Simulation summary

| Crystal | Symmetry | System | Theory | Remark | Result | experiment |
|---|---|---|---|---|---|---|
| ordered Ni2Ge0.75Si0.25 | Pmm2, No. 25 | +1.5% uniaxial strain along [010] | r²SCAN | - | length of lattice vector a 3.943 Å; b 5.086 Å; lattice constant c 6.821 Å; ρ_calc 8.685 g cm⁻³; avg. NN distance rNN 2.349 Å; distance from germanium to the closest atom in its first coordination shell 2.268 Å | - |
| ScInS3 | - | 2D sheet | HSE06 | doubtful | E_vac − E_VBM 5.89 eV | - |
| rock-salt YBi | Fm-3m, No. 225 | - | PBE | - | ρ_calc 7.797 g cm⁻³; avg. NN distance rNN 3.166 Å; length of lattice vector a 6.331 Å; mean bond length between the Bi site and its 6 nearest neighbours 3.166 Å | a = 6.261 Å |
| Fe9Pt2Ni | P4/mmm, No. 123 | - | PBE | - | spin polarization P close to the Fermi level -56.72 %; largest single-site spin moment (m_max) 2.840 μB | - |
| Pb3SnS4 | P4/mmm, No. 123 | +1.6% biaxial strain in the (110) plane | optB88-vdW | doubtful: the gap is so narrow that the bands may be crossed or inverted | calculated minimum direct band gap 0.144 eV | - |
| MgCo3Zn4O8 | P3m1 | - | PBE+U | - | magnetic moment per atom 0.19 Bohr magnetons per atom | - |
| Ga3Sb2As | I-4m2, No. 119 | - | rSCAN | - | mean atomic volume 26.7 Å^3/atom | - |
| 1T-TaS2 | - | at 4 GPa | r2SCAN+rVV10 | - | density of electronic states g(E) within roughly 0.2 eV on either side of the Fermi level 0.461 states/eV per atom; mean Fermi speed 5.718 10⁵ m/s | - |
| wurtzite AlN | - | - | PBE | - | polycrystalline shear modulus in the Voigt-Reuss-Hill approximation 121.1 GPa; polycrystalline Young's modulus (Hill) 300.3 GPa; single-crystal elastic constant C11 370.1 GPa; single-crystal elastic constant C12 126.5 GPa; single-crystal elastic constant C13 95.85 GPa | shear modulus 130 GPa (polycrystal, ultrasonic), Young's modulus 300 GPa (technical ceramic, density 3.0 g/cm3), C11 410.5 GPa (single crystal, 300 K), C12 149 GPa, C13 98.9 GPa (single crystal, ultrasonic pulse-echo) |
| yavapaiite-type BaMoP2O8 | - | +2% uniaxial strain along [001], other dimensions held | LDA | - | largest single-site spin moment (m_max) 1.550 μB | BaMoP2O8 (C2/m): ordered moment 1.42 μB (for Mo, with a calculated covalent form factor, at 1.5 K, by neutron diffraction, on a powder) |
| Pb2SnTiO6 | Pmm2, No. 25 | - | HSE06 | - | calculated energy band gap 3.09 eV | - |
| Ga3ScO6 | R-3, No. 148 | - | GFN1-xTB (tight binding) | - | bulk modulus B0 128 GPa | - |
| In2GaPSb2 | Imm2 | +5.4% shear strain between [100] and [001] | mBJ | doubtful: the gap is so narrow that the bands may be crossed or inverted | calculated energy band gap 0.12 eV | - |
| HgBe4SSe4 | Imm2, No. 44 | - | PBEsol | without LO-TO splitting | highest-frequency Γ mode without LO–TO splitting 588 cm^-1 | - |
| CdCu3S4 | P3m1, No. 156 | - | PBEsol | - | mean atomic volume 18.5 Å^3/atom | - |
| WCr2B3 | Amm2, No. 38 | +2% biaxial strain in the (001) plane, other dimensions held | PBEsol | - | avg. NN distance rNN 2.018 Å; distance from boron to the closest atom in its first coordination shell 1.771 Å; maximum distance from B to its first-shell neighbors 1.857 Å | - |